brookite (TiO₂), biaxially strained by -1.2% in the (001) plane / PBEsol / volume 11 Å^3/atom [experimental value: unstrained TiO2 (Pbca): volume = 10.72 Å³/atom (diffraction)]